Calculated properties

Calculations on AsIn3Sb2 (Pmm2, #25) with GGA-PBEsol yield a lowest ω_opt(Γ) (< 0 if imaginary) of 32.14 1/cm, a κl,avg (300 K) of 8.000 W/(m K) and an average κL at room temperature (isotopically pure) of 8.019 W/(m K).
Calculations on Nb5Zr (C2/m, #12) with r²SCAN yield a cell volume per atom of 18.7 Å3/atom.
Calculations on MoW5 (P4/mmm, #123) (on the lattice of Nb5Mo) with r2SCAN-L yield a density of electronic states g(E) within roughly 0.2 eV on either side of the Fermi level of 0.504 states/eV per atom.
With SG4, we obtain for 4H-Ge (-2.4% uniaxial strain along [11-20], other dimensions held) (remark: without LO-TO splitting) a highest Γ-point phonon frequency of 295 1/cm. Experiment gives Ge (Fd-3m) a highest zone-centre phonon of 300 cm⁻¹ (at room temperature, by Raman spectroscopy, on intrinsic Ge).
With GGA-PBEsol, we obtain for ordered Rb0.5K2.5P (P3m1, #156) (remark: without LO-TO splitting) a highest Γ-point phonon frequency of 168 1/cm.
Calculations on Mn2Sb2Sr (P-3m1, #164) with AM05 (remark: not the ground state) yield a density of electronic states g(E) within roughly 0.2 eV on either side of the Fermi level of 1.272 states/eV per atom, a DOS spin polarization near EF of -54.33 % and a maximum spin magnetic moment on a single atom of 3.201 μB.
Calculations on NbS2 (R-3m, #166) with r2SCAN+D3(BJ) yield a lowest ω_opt(Γ) (< 0 if imaginary) of 219.3 1/cm.
With GGA-PBEsol, we obtain for gamma-Br3CsSn a lowest ω_opt(Γ) (< 0 if imaginary) of 21.65 1/cm.
Calculations on TaW4Ti (Cmm2) with PBEsol+DMFT yield a largest long-lived d-shell local moment in the paramagnetic state of 0.256 μB, a largest instantaneous d-electron local moment of 1.639 μB and a quasiparticle mass enhancement 1/Z of 1.093.
Calculations on BaMg3La2 (P4/mmm) (-1.5% uniaxial strain along [110]) with r2SCAN+D3(BJ)-ATM+SOC yield a density of electronic states g(E) within roughly 0.2 eV on either side of the Fermi level of 0.890 states/eV per atom, a strain energy Es of 0.959 meV per atom and a uniaxial stress (tension positive) of -0.662 GPa.
Calculations on Cs2PbS3SeTh (Pm, #6) with GGA-PBEsol (remark: doubtful) yield a reciprocal of the direction-averaged inverse hole effective mass of 0.509 m_0.
Calculations on F2Rb (I4/mmm, #139) (+3% uniaxial strain along [100]) with SevenNet-l3i5 (machine-learned potential) yield a lowest ω_opt(Γ) (< 0 if imaginary) of 105.9 1/cm.
Calculations on RbAlPH (P63mc) (+1.5% biaxial strain in the (0001) plane) with r²SCAN yield a strain energy Es of 3.391 meV per atom and a mean in-plane stress σ∥ (positive = tensile) of 1.622 GPa.
With GGA-PBEsol, we obtain for Hf2Nb2CN3 (P4/mmm) a resistivity ρ at 300 K of 27.5 μΩ-cm.
With GGA-PBEsol, we obtain for CdHgS2 (I-42d) (+1.5% biaxial strain in the (100) plane) a lowest ω_opt(Γ) (< 0 if imaginary) of 31.63 1/cm.
With HSE06+D3(BJ), we obtain for AlCuSe2 (P4_2/m, #84) (remark: doubtful: it includes the strain energy of another functional's geometry) an energy relative to the I-42d phase of 166.8 meV per atom.
Calculations on tetragonal KNbO3 with HSE yield a cell volume per atom of 13.0 Å3/atom. Measurements on it find a volume of 12.98 Å³/atom (diffraction).
With r²SCAN, we obtain for Ca2Br7Cl (P1) (remark: doubtful: two programs disagree under PBEsol) a me* of 0.96 m_0.
Calculations on HgPb2Te4Zn (C2/m, #12) (on the lattice of HgSn2ZnTe4) with r2SCAN+rVV10 yield a density of electronic states g(E) within roughly 0.2 eV on either side of the Fermi level of 0.265 states/eV per atom.
Calculations on AgMgRbTe2 (I-4m2, #119) (+0.5% uniaxial strain along [001]) with HSE yield a calculated min. direct gap of 2.348 eV.
Calculations on In4NAs3 (P3m1) with GGA-PBEsol (remark: without LO-TO splitting) yield a highest Γ-point phonon frequency of 487 1/cm.
Calculations on ordered Cs2Se0.5S2.5 (Cm, #8) (on the lattice of Fr4SeS5) with r²SCAN yield a mean nearest-neighbor separation of 2.708 angstrom and an average distance from the Cs site to the atoms in its nearest-neighbour shell of 3.894 angstrom.
With r²SCAN, we obtain for Ba2SnO4 (Pbam) a cell volume per atom of 16.9 Å3/atom. Experimentally, Ba2SnO4 (I4/mmm) has a volume of 16.17 Å³/atom (diffraction).
With GGA-PBEsol, we obtain for BeHgMg2Se4 (R3m, #160) (remark: doubtful) an average high-frequency dielectric constant of 6.653 and a direction-averaged n(0) of 2.579.
With r2SCAN+SOC, we obtain for SrCu4Ag (R3m) a ΔEf of 0.06 eV per atom.
Calculations on BiGa6N2P2Sb (P1, #1) with PET-OMat-S (machine-learned potential) yield a cell volume per atom of 20.0 Å3/atom.
With RPA@r2SCAN, we obtain for Nb2RuTi2 (I4/mmm, #139) a ΔEf of -0.25 eV per atom.
With LDA, we obtain for AlGa4InN6 (P3m1, #156) a reciprocal of the direction-averaged inverse hole effective mass of 0.607 m_0.
With vdW-DF-cx, we obtain for InMgNi2 (P4/mmm, #123) a density of electronic states g(E) within roughly 0.2 eV on either side of the Fermi level of 0.598 states/eV per atom and a ⟨vF⟩ of 4.878 10⁵ m/s.
Calculations on AgRbSi2 (P4/mmm, #123) with GGA-PBEsol (remark: doubtful) yield an ε(0) of 6.7.
Calculations on Mo2NSn (R3m, #160) with GGA-PBEsol (remark: doubtful: the cell is unstable against strain in DFT) yield an elastic constant C11 of 208.2 GPa, an elastic constant C12 of 241.9 GPa, an elastic constant C13 of 128.1 GPa, an elastic constant C33 of 327.3 GPa and an elastic constant C44 of 40.61 GPa.
With LDA, we obtain for hcp Al a cell volume per atom of 15.9 Å3/atom. As measured, Al (Fm-3m) has a volume of 16.41 Å³/atom (diffraction).